## Al4PN3 (P-43m)
PBE results
computed band gap: 0.00 eV

## InAlSb2 (P-4m2)
PBE results
volume: 32.9 Å³ per atom

## KFeHf₂O₆ (Amm2, no. 38)
r2SCAN results
remark: not the ground state
hole mass (harmonic mean over directions): 1.833 m_e
largest spin moment on one atom: 3.683 μB

## BaSi₂ (barium disilicide) (P4₁32, no. 213), cell parameters taken from SrSi₂
PBEsol results
computed band gap: 0.00 eV
observed: unstrained BaSi2 (orthorhombic, BaSi2 type, Pnma): band gap 1.3 eV (300 K, indirect; one of two listed values)

## Mn₂PtPd (Pmmm, no. 47), +2.4% uniaxial deformation along [100]
PET-OMat-S (machine-learned potential) results
remark: doubtful: it relaxed to a cell whose proportions differ from the given one's by over 8%
volume: 15.2 Å³ per atom

## Hf₃Nb₃SnSb (R3, no. 146)
PBEsol results
density of states within about 0.2 eV of the Fermi level: 1.254 states/eV per atom

## double perovskite barium ferromolybdate
MACE-MPA-0 (machine-learned potential) results
volume: 13.8 Å³ per atom
observed: volume 13.13 Å³/atom (diffraction)

## Mg₃AlGaO₆ (R3m, no. 160)
PBEsol results
mean electron mass: 0.33 electron masses

## Pt2GeSi (Pmn21)
LDA results
density of states within about 0.2 eV of the Fermi level: 0.231 states/eV per atom

## MgZn₂O₃ (Imm2, no. 44), (001) in-plane biaxial strain of -1.6%
rigid-ion Morse (force field) results
energy relative to the unstrained cell: 1.481 meV/atom
mean in-plane stress, positive in tension: -1.321 GPa

## InGe₂TaTe₈ (Cm, no. 8), -0.75% uniaxial deformation along [010]
rev-vdW-DF2 results
density of states within about 0.4 eV of the Fermi level: 0.371 states/eV per atom
energy relative to the unstrained cell: 0.484 meV/atom
uniaxial stress, positive in tension: -0.401 GPa

## spinel cadmium indate (Fd-3m, no. 227), (110) in-plane biaxial strain of -2%
CHGNet 0.3.0 (machine-learned potential) results
volume: 14.2 Å³ per atom
observed: unstrained CdIn2O4 (Fd-3m): volume 13.75 Å³/atom (diffraction)

## TiVO₄ (Pc, no. 7), +1% uniaxial deformation along [001]
PBE results
longest distance from V to its first shell of neighbours: 2.046 Å
mean transverse strain: -0.346 %

## SnGe (I-4m2, no. 119), (001) in-plane biaxial strain of +2.4%
LAK results
computed band gap: 0.00 eV

## PdCuSnBi (P3m1, no. 156), cell parameters taken from AuCuSnBi
WC results
remark: doubtful
mean Fermi velocity: 8.673 10⁵ m/s

## LuTaO4 (P-4m2)
GW (G0W0 from PBE) results
remark: doubtful
computed band gap: 2.60 eV

## RbV₂O₅ (Pmmn, no. 59)
r2SCAN results
energy of formation: -2.61 eV per atom

## FeSi-type chromium monosilicide, +1.5% uniaxial deformation along [111]
PBEsol results
density of states within about 0.2 eV of the Fermi level: 1.066 states/eV per atom
energy relative to the unstrained cell: 2.618 meV/atom
uniaxial stress, positive in tension: 4.835 GPa

## Ti2Mo2SeTe7 (P3m1)
PBE results
density of states within about 0.4 eV of the Fermi level: 0.459 states/eV per atom

## LaAs₂AlO₆ (R3, no. 146), at p = 7.5 GPa
PBEsol results
volume: 12.0 Å³ per atom

## SiC (silicon carbide) (Ama2, no. 40)
PBEsol results
density of states within about 0.2 eV of the Fermi level: 0.183 states/eV per atom

## Co₃Pd₂Ni₂ (R3m, no. 160)
PET-OMat-S (machine-learned potential) results
shear modulus (Hill average): 81.40 GPa
Young's modulus (Hill average): 213.2 GPa
elastic constant C11: 322.8 GPa
elastic constant C12: 133.6 GPa
elastic constant C13: 107.7 GPa
elastic constant C33: 333.0 GPa

## W₄NbC₅ (I4/mmm, no. 139)
PET-OMat-S (machine-learned potential) results
shear modulus (Hill average): 116.3 GPa
Young's modulus (Hill average): 314.1 GPa
elastic constant C11: 562.9 GPa
elastic constant C12: 291.0 GPa
elastic constant C13: 207.5 GPa
elastic constant C33: 605.5 GPa

## LiAgPbN₂ (P-4m2, no. 115)
PET-OMat-S (machine-learned potential) results
bulk modulus: 70 GPa